Computed values

- Rb2RuClBr5 (space group I4mm): vdW-DF2 density of electronic states g(E) within roughly 0.2 eV on either side of the Fermi level 0.667 states/eV per atom, spin polarization near the Fermi level -99.87 %, maximum atom-resolved spin moment 1.398 Bohr magnetons
- TiSeTe (space group C2/m), on the lattice of HfSeTe: rVV10 calculated band-gap energy 0.0 eV
- PdLi2Sb (space group #216): SCAN density of electronic states g(E) within roughly 0.2 eV on either side of the Fermi level 0.294 states/eV per atom, Fermi-surface average of v_F 8.553 10⁵ m/s
- GaAlAsSb (space group P3m1): PBEsol calculated E_g (direct) 0.250 eV
- tetragonal HfSrO3 (space group #140), (001)-plane biaxial strain: +1%: r²SCAN lowest ω_opt(Γ) (< 0 if imaginary) -90.29 cm-1, mean electronic dielectric constant ε_∞ 4.075, isotropically averaged refractive index n(λ → ∞) 2.019, extraordinary minus ordinary refractive index 0.027
- PtZn2SrGe (space group #107): PET-OMat-S (machine-learned potential) E_f -0.6 eV atom⁻¹
- Sr3BaSbBr5 (space group #44), (010)-plane biaxial strain: -0.8%: BEEF-vdW cell volume per atom 39 A^3/atom
- CaSr3K2Rb2Sb4 (space group #42): r2SCAN+D3(BJ) (remark: doubtful: it includes the strain energy of another functional's geometry) energy of mixing ΔE_mix (reference states: RbKCa2Sb2 and RbKSr2Sb2, both in space group P4mm) 3.651 meV/atom
- ZnMnS2 (space group #115): HSE06 calculated band-gap energy 2.9 eV
- PtNa2S2 (space group #36): r²SCAN ε_s 11
- antiperovskite SnCa3O, (111)-plane biaxial strain: +1.5%: HSE06 lattice constant a 4.869 Å, mass density 3.669 g cm⁻³, mean NN distance 2.631 Å, minimum distance from Sn to its nearest neighbors 3.420 Å, d_max from Sn to its first coordination shell 3.465 Å, strain along the (111) plane normal -0.465 % [experimental value: unstrained SnCa3O (Pm-3m): a = 4.827 Å (single crystal, 295 K, single-crystal X-ray diffraction)]
- GaRh2BaAs (space group #107), (100)-plane biaxial strain: -1%: PBEsol density of electronic states g(E) within roughly 0.2 eV on either side of the Fermi level 0.309 states/eV per atom, energy relative to the unstrained structure 1.567 meV/atom, average in-plane stress (tensile positive) -1.245 GPa
- Ca5SrS2Se4 (space group #12): PET-OMat-S (machine-learned potential) Hill-averaged shear modulus G_H 32.76 GPa, modulus of elasticity (Hill average) 80.19 GPa, ω_max(Γ) of the simulation cell 239.8 cm-1, energy of mixing ΔE_mix (reference states: Sr3SSe2 and Ca3SSe2, both in space group Immm) 7.876 meV/atom, ν_H 0.224, speed of sound (longitudinal, polycrystalline) 5.110 km s⁻¹
- ThNa2As2 (space group #164): vdW-DF-cx bulk modulus B 44 GPa
- CuZr2Hf (space group #123): PBEsol lowest ω_opt(Γ) (< 0 if imaginary) 94.27 cm-1
- V5Ta2 (space group #139), fixed Ta2Nb5 cell: PBEsol lowest ω_opt(Γ) (< 0 if imaginary) 31.43 cm-1
- LaAlPb (space group I41md), on the lattice of LaAlGe: PBEsol mean NN distance 2.728 Å, mean distance d_avg of the 3 nearest atoms from the Pb site 2.472 Å
- CdNaP (space group #216): r²SCAN electron effective mass 0.05 m0
- Gd6TeO12 (space group #148): PBEsol+SOC electron effective mass 1.07 m0
- Cu2SrO2 (space group #141), +2% uniaxial deformation along [001], cell otherwise fixed: HSE06 calculated band-gap energy 3.2 eV [experimental value: unstrained Cu2SrO2 (tetragonal, I41/amd): band gap = 3.3 eV (direct)]
- 3R-NbS2 (space group #160), +0.75% [11-20]/[1-100] shear strain: r2SCAN+D3(BJ) calculated band-gap energy 0.0 eV [experimental value: unstrained NbS2 (phase not stated): band gap = 0 eV (a metal, no gap)]
- Ga2MgGeN4 (space group #121): PBEsol E_f -0.6 eV atom⁻¹
- NbLaBa2O6 (space group #87), +0.8% uniaxial strain parallel to [100]: PBEsol (remark: without LO-TO splitting) highest phonon wavenumber at q = 0 (without LO–TO splitting) 757 cm-1
- Ga3SeP2 (space group #71): PET-OMat-S (machine-learned potential) Hill-averaged shear modulus G_H 39.53 GPa, modulus of elasticity (Hill average) 100.7 GPa, ν_H 0.273, speed of sound (longitudinal, polycrystalline) 4.879 km s⁻¹, transverse sound velocity v_t of the polycrystalline aggregate 2.725 km s⁻¹, Debye temperature (elastic) 343.4 K